{"compound": "tetragonal LaSbTe (100)", "space_group": "P4/nmm, #129", "system": "4.4 Å film", "method": "GGA-PBE", "electron affinity [eV]": 4.72}
{"compound": "PtTe₂", "system": "point defect P_Te in a sheet, 4.17% P", "method": "GGA-PBE", "electron affinity [eV]": 4.50}
{"compound": "ZnTe (110)", "system": "10.7 Å film", "lab value": "ZnTe (zincblende, F-43m): electron affinity = 3.53 eV", "method": "GGA-PBE", "electron affinity [eV]": 3.27}
{"compound": "C", "system": "Si substituting for C in a sheet, under +3.2% of biaxial strain in its plane, 1 in 32", "method": "GGA-PBEsol", "electron affinity [eV]": 4.29}
{"compound": "InTe", "space_group": "R3m", "system": "sheet, 3 layers", "method": "PBE+D3", "remark": "doubtful", "electron affinity [eV]": 4.14}
{"compound": "Ga3AsSb2", "space_group": "I-4m2", "system": "(100) surface, 4.2 Å film", "method": "r2SCAN+D4", "electron affinity [eV]": 4.01}
{"compound": "rhombohedral Ga₂Te₃ (112̄0)", "space_group": "R3̄m, #166", "system": "4.1 Å film", "method": "RPBE", "electron affinity [eV]": 3.84}
{"compound": "tetragonal MgC₂ (001)", "space_group": "I4/mmm, #139", "system": "8.4 Å film", "method": "r²SCAN", "electron affinity [eV]": 4.10}
{"compound": "tetragonal Mg₂SO (110)", "space_group": "P4/mmm, #123", "system": "4.9 Å film", "method": "PBE0@PBE", "electron affinity [eV]": 2.09}
{"compound": "clinopyroxene MgGeO₃ (001)", "space_group": "C2/c, #15", "system": "10.2 Å film", "method": "r²SCAN", "electron affinity [eV]": 3.41}
{"compound": "LiCaP", "space_group": "P-62m", "system": "(10-10) surface, 18.0 Å film", "method": "GGA-PBEsol", "electron affinity [eV]": 1.87}
{"compound": "tetragonal KLi₂PS₄ (100)", "space_group": "I4̄2m, #121", "system": "13.0 Å film", "method": "GGA-PBEsol", "electron affinity [eV]": 3.21}
{"compound": "orthorhombic tridymite (SiO₂)", "space_group": "C222₁, #20", "system": "(110) face, 4.4 Å film", "lab value": "SiO2 (amorphous): electron affinity = 0.9 eV (300 K, approximate)", "method": "HSE06@PBE", "electron affinity [eV]": 2.50}
{"compound": "epsilon-InSe", "space_group": "P6̄m2, #187", "system": "nanosheet, 3 layers", "lab value": "InSe (layered, R3m): electron affinity = 4.45 eV (few layers)", "method": "PBEsol+D3(BJ)", "electron affinity [eV]": 4.78}
{"compound": "Hf₃SnS₆Se₂", "system": "nanosheet", "method": "GGA-PBEsol", "electron affinity [eV]": 6.04}
{"compound": "CdI2-type MgI2", "space_group": "P-3m1", "system": "sheet, 1 layer", "method": "LDA+SOC", "electron affinity [eV]": 3.08}